According to HSE06@PBE, a (110)-oriented surface of Al2Ga2PN3 (No. 42) (slab thickness = 11.9 Å) has a calculated band-gap energy of 1.7 eV.
According to PBE, a (010)-oriented surface of β-NaFeO2-type zinc germanium dinitride (slab thickness = 9.6 Å) has a calculated band-gap energy of 1.7 eV. When bulk ZnGeN2 (Pna21) is measured, the band gap is 3.2 eV (powder, diffuse reflectance at room temperature).